DFT results

As measured, unstrained TeO3 (R-3c) has a volume of 11.35 Å³/atom (diffraction).
Task: estimate the OFR2 result for tellurium(VI) oxide (TeO3) (space group R-3c) (uniaxially strained by +2% along [0001]).
Answer: mean atomic volume 12 Å^3/atom

Task: estimate the r²SCAN result for AgCaCsH4 (space group I4mm).
Answer: electron band mass 1.64 mₑ